{"compound": "Mn2CeO6", "space_group": "P-31m", "system": "pH: 14, window: potential", "method": "a Pourbaix diagram (r²SCAN+U, with tabulated energies of ions and oxides)", "share of its atoms other than O and H that dissolve or leave as gas at pH 14 and 1.15 V [%]": 0.0, "volume of the solids with oxygen that it turns into at pH 14 and 1.15 V, over its own": 0.0}